Crystal	Symmetry	Case	Theory	Remark	Result	measured
Sr2Cu	I4/mmm	(101) surface, 11.0 Å film	r2SCAN meta-GGA	-	work function 2.60 eV	-
PtCuZn3	No. 15	(0 0 1) surface plane, 4.3 Å thick layer	HISS	doubtful	density of states within about 0.2 eV of the Fermi level 0.289 states/eV per atom	-
Ga2STe2	Imm2	neutral S interstitial, 35-atom cell, from the pure elements	r2SCAN+SOC	doubtful: it includes the strain energy of another functional's geometry	defect formation energy 1.06 eV	-
CoNi	No. 187	(11-20) surface plane, 4.9 Å thick layer	DFT (PBEsol)	-	mean distance to the nearest neighbour 2.371 Å; distance between the film's outermost nuclei 3.532 Å; shortest distance between two atoms 2.347 Å	-
Na2LaYTe3S	Pm	-	r2SCAN meta-GGA	-	volume 31.2 Å³/atom	-
Ni3PdAl4Pb4	No. 215	-	r2SCAN meta-GGA	-	density 8.814 g/cm³; mean distance to the nearest neighbour 2.633 Å; lattice constant a 6.124 Å; mean distance from Ni to its 8 nearest neighbours 2.635 Å; mean distance from Pd to its 8 nearest neighbours 2.704 Å	-
Y16Sc3Al5O36	No. 1	-	DFT-LDA	-	volume 13.3 Å³/atom	-
CsMnBr3	No. 194	-	PBEsol+SOC	not the ground state	largest spin moment on one atom 4.399 μB; largest orbital moment on one atom, in size 0.011 μB	ordered moment = 3.3 μB (for Mn, extrapolated to 0 K, by neutron scattering)
V4Mo2MnFe	No. 25	-	r2SCAN meta-GGA	-	density 8.101 g/cm³; mean distance to the nearest neighbour 2.497 Å; lattice constant a 2.958 Å; lattice constant b 4.183 Å; lattice constant c 8.388 Å; mean distance from Mn to its 14 nearest neighbours 2.701 Å	-
PtNi2Te3S3	R3	-	vdW-DF-cx	-	density of states within about 0.4 eV of the Fermi level 0.450 states/eV per atom	-
Rh5NiAl4	No. 123	-	MACE-MPA-0 (machine-learned potential)	-	elastic constant C44 118.3 GPa; Poisson's ratio (Hill average) 0.296; longitudinal speed of sound in a polycrystal 6.193 km/s; transverse speed of sound in a polycrystal 3.331 km/s; elastic Debye temperature 466.2 K	-
TiSiGe	No. 43	neutral V_{Ge} center, 36-atom supercell, referenced to the pure elements	r2SCAN meta-GGA	-	defect formation energy 2.05 eV	-
Na2MgH4S2O8	P-1	As substituting for O (site 4 of 4), 1 in 16	r2SCAN+D3(BJ)	-	net spin moment of the cell 1 μB; largest spin moment on one atom 0.347 μB	-
Zn4Al3InN4O4	No. 1	-	r2SCAN meta-GGA	-	mean electron mass 0.26 m_e	-
Fe4GaAl5	No. 123	-	DFT (PBEsol)	-	lattice constant a 2.915 Å; lattice constant c 14.40 Å; density 5.808 g/cm³; mean distance to the nearest neighbour 2.468 Å; shortest distance between two atoms 2.387 Å	-
MoZnInF6	P312	(11-20) surface, 5.5 Å film	r2SCAN+rVV10	-	largest spin moment on one atom 1.825 μB	-